First-principles data

Sb4NI (P3m1, No. 156) by DFT-LDA → E_f 0.2 eV per atom
Si4C3Ge (P3m1, No. 156) by r2SCAN+rVV10 (remark: doubtful: it includes the strain energy of another functional's geometry) → E_f 0.0 eV per atom
Pb4HfO6 (R-3c, No. 167) by SCAN (remark: doubtful: it includes the strain energy of another functional's geometry) → E_f -1.8 eV per atom
V2MnFe (P4/mmm) by vdW-DF-C09 (remark: doubtful: it includes the strain energy of another functional's geometry) → E_f -0.3 eV per atom
ScAlN2 (Cm, No. 8) by r2SCAN meta-GGA (remark: doubtful: it includes the strain energy of another functional's geometry) → E_f -1.7 eV per atom
PbCdSSe (R3m) by revTPSS → E_f -0.5 eV per atom
In2SeS (Pm, No. 6), Pm order with 50% unlike pairs by PBE+D3(BJ) → E_f -0.5 eV per atom
VFeNiGe (F-43m, No. 216) by optB86b-vdW (remark: doubtful: it includes the strain energy of another functional's geometry) → E_f -0.2 eV per atom
CsPbI3 (Pnma) by PET-OMAD-S+D3(BJ) (machine-learned potential) → E_f -1.3 eV per atom [experiment: formation enthalpy -538.9 kJ/mol (solution calorimetry in DMSO)]
VHfTaC3 (P3m1, No. 156) by DFT (PBE) → E_f -0.7 eV per atom
NaB (P63/mmc, No. 194) by DFT (PBEsol) → E_f 0.2 eV per atom
Cd2SeTe (P3m1, No. 156) by r2SCAN meta-GGA → E_f -0.6 eV per atom
ScPb2AsO6 (Imm2) by DFT (PBE) → E_f -1.7 eV per atom
MoTiSe3Te, sheet by DFT (PBEsol) → E_f -0.7 eV per atom
ZrPdSi2 (P4/mmm, No. 123) by r2SCAN meta-GGA (remark: doubtful: it includes the strain energy of another functional's geometry) → E_f -0.5 eV per atom
Sn2SeTe3 (Pm) by r2SCAN+rVV10 (remark: doubtful: it includes the strain energy of another functional's geometry) → E_f -0.2 eV per atom